crystal  symmetry  case  method  remark  magnetic moment [μB per atom]  experiment
fct CoPt  -  -  PBE  -  1.10  net moment 1.2 μB/atom
L10 NiFe  P4/mmm  +2.4% biaxial strain in the (001) plane  LDA  -  1.58  unstrained Fe0.5Ni0.5 (alloy, Fm-3m): saturation moment per atom 1.65 μB (magnetisation)
ordered FeSn0.25Ge1.75  Amm2  -1% biaxial strain in the (100) plane  PBE  -  0.37  -
SrFe2O3  Cmmm  -  PBEsol  -  0.95  -
LiLaCr2O6  Pmc2_1  -  r2SCAN  -  0.40  -
cubic CaRuO3  Pm-3m  on the lattice of SrRuO3  PBEsol  doubtful  0.36  -
RbCuMnN2  P-4m2  -  LDA  -  0.56  -
L10 iron platinum  -  -1% biaxial strain in the (001) plane  PW91  -  1.55  unstrained FePt (P4/mmm): net moment 1.7 μB/atom
Mo3FeN4  P2/m  +1.5% uniaxial strain along [010]  PBE  -  0.32  -
Fe2Ni  Fd-3m  -  r2SCAN  -  2.05  -
YMn8Ni4  I4/mmm  -  PBE  -  0.00  -
MnNiF4  P4/nbm  -  PBEsol  -  0.50  -